{"compound": "GeMg2O4", "space_group": "P-3m1, #164", "measured": "GeMg2O4 (Fd-3m): volume 10.01 Å³/atom (diffraction)", "method": "MACE-MPA-0 (machine-learned potential)", "volume [Å³ per atom]": 11}
{"compound": "fluorite CdF2", "space_group": "Fm-3m", "system": "-3.6% biaxial strain in the (001) plane, other dimensions held", "method": "PBEsol", "mean distance to the nearest neighbour [Å]": 2.276, "shortest distance from Cd to its first shell of neighbours [Å]": 2.276, "longest distance from Cd to its first shell of neighbours [Å]": 2.276}
{"compound": "MgSe4SnZn", "space_group": "I-4, #82", "method": "PBEsol", "volume [Å³ per atom]": 26}
{"compound": "RuRh", "space_group": "R-3m", "system": "-2.25% biaxial strain in the (11-20) plane, other dimensions held", "method": "revTPSS", "computed band gap [eV]": 0.0}
{"compound": "Al3Ga2N3Sb2", "space_group": "R3m, #160", "method": "PBE", "formation energy [eV per atom]": -0.4}
{"compound": "Cd2MgO4Sn", "space_group": "Amm2, #38", "method": "LAK", "electron effective mass [electron masses]": 0.38}
{"compound": "V2O5", "space_group": "I4/mmm", "system": "at 16 GPa", "measured": "V2O5 (Pmmn) at ambient pressure: volume 12.91 Å³/atom (diffraction)", "method": "PBE", "volume [Å³ per atom]": 14}
{"compound": "InN2Sc", "space_group": "Cm, #8", "system": "under +1.2% shear between [001] and [010]", "method": "PBE", "mean distance to the nearest neighbour [Å]": 2.128, "shortest distance from N to its first shell of neighbours [Å]": 2.105, "longest distance from N to its first shell of neighbours [Å]": 2.205}
{"compound": "CoNi2Pt2Si4", "space_group": "P3m1, #156", "method": "LDA", "volume [Å³ per atom]": 13}
{"compound": "HfZrO4", "space_group": "P21/m", "system": "-0.5% uniaxial strain along [100]", "method": "LDA", "remark": "doubtful", "hole mass (harmonic mean over directions) [m_e]": 1.806}
{"compound": "PtSiTi", "space_group": "F-43m, #216", "method": "PBE+SOC", "computed band gap [eV]": 0.7}
{"compound": "MoO6Re", "space_group": "P4/nmm, #129", "method": "WC", "remark": "doubtful: it includes the strain energy of another functional's geometry", "formation energy [eV per atom]": -1.8}